First-principles data

We ran hybrid DFT (HSE06) on Ge3Si2 (space group R-3m) and found that its calculated band gap is 0.98 eV. In the lab, Si0.4Ge0.6 (alloy, amorphous) shows an optical gap of 1.41 eV (film, hydrogenated alloy).
When Ga5P2As2Sb (space group R3m) (at 3 GPa) is calculated with DFT-PBEsol, the calculated band gap is 0.00 eV.
We ran BEEF-vdW on cubic SrTeF6 (space group Fm-3m, No. 225) and found that its calculated band gap is 4.51 eV.
When tetragonal MgZn2Te3 (space group P-4m2, No. 115) is calculated with HISS+SOC, the calculated band gap is 2.50 eV.
When rhombohedral LuHBr (space group R-3m, No. 166) is calculated with DFT (r2SCAN), the calculated band gap is 0.00 eV.
We ran GW (G₀W₀@r2SCAN) on orthorhombic CaY2O4 (space group Cmcm, No. 63) and found that its calculated band gap is 5.07 eV.
We ran hybrid DFT (HSE06) on cubic ordered K0.5Na0.5TaO3 (space group Fm-3m, No. 225) and found that its calculated band gap is 3.61 eV.
We ran HISS on MgMoO4 (space group P21/c) and found that its calculated band gap is 7.02 eV. Experimentally, MgMoO4 (C2/m) has an optical gap of 4.97 eV (the energy at which the edge's Urbach tails converge, from 100 to 500 K, by optical absorption, on a single crystal).
We ran hybrid DFT (HSE06) on BaSrZn2SiAl (space group P3m1) and found that its calculated band gap is 0.00 eV.
When cubic NbRu2Al (space group Fm-3m, No. 225) (+1.5% uniaxial deformation along [111], cell otherwise fixed) is calculated with AM05, the calculated band gap is 0.00 eV.
When LiF (-0.8% (110) biaxial strain) is calculated with hybrid DFT (HSE06), the calculated band gap is 11.56 eV. In experiments on unstrained LiF (Fm-3m), the band gap is 13.6 eV (direct, at zone centre).
We ran GLLB-SC on rhombohedral BaSb2Al2O7 (space group R32, No. 155) (under uniaxial strain of -2.4% in the [11-20] direction) and found that its calculated band gap is 5.38 eV.
When rhombohedral RbIrS2 (space group R-3m, No. 166) is calculated with hybrid DFT (HSE06), the calculated band gap is 2.30 eV.
We ran r2SCANh on rhombohedral TlAsF6 (space group R-3, No. 148) (+1.5% (11-20) biaxial strain) and found that its calculated band gap is 6.27 eV.
When half-Heusler HfPdSn (space group F-43m, No. 216) is calculated with TASK, the calculated band gap is 0.56 eV.
We ran rVV10 on rhombohedral TiTaRe2Mo4 (space group R-3m, No. 166) and found that its calculated band gap is 0.00 eV.
We ran WC on cubic Zr3As4 (space group I-43d, No. 220) and found that its calculated band gap is 0.00 eV.
We ran GW (G₀W₀@HSE06) on BeH2 (space group I-42d) and found that its calculated band gap is 7.73 eV.
When rhombohedral KClF6 (space group R-3, No. 148) is calculated with DFT-PBEsol, the calculated band gap is 3.35 eV.
When rhombohedral ZnIn4Sb4S (space group R3m, No. 160) is calculated with AM05, the calculated band gap is 0.00 eV.
We ran hybrid DFT (HSE06) on tetragonal BeMgSn2As4 (space group I-42m, No. 121) and found that its calculated band gap is 0.87 eV.
We ran QSGW on scheelite-type CaMoO4 and found that its calculated band gap is 6.41 eV. As measured, it has a band gap of 4.5 eV (tetragonal scheelite, single crystal, optical absorption).
When tetragonal Li2ZnGeS4 (space group I-42m, No. 121) is calculated with hybrid DFT (HSE06), the calculated band gap is 3.41 eV. In experiments on Li2ZnGeS4 (α, orthorhombic), the band gap is 4.07 eV.
We ran hybrid DFT (HSE06) on B2 TiRu ([001], [110] shear strain component = +2.25%) and found that its calculated band gap is 0.00 eV. Experimentally, unstrained TiRu (B2, Pm-3m) has a band gap of 0 eV (a metal, no gap).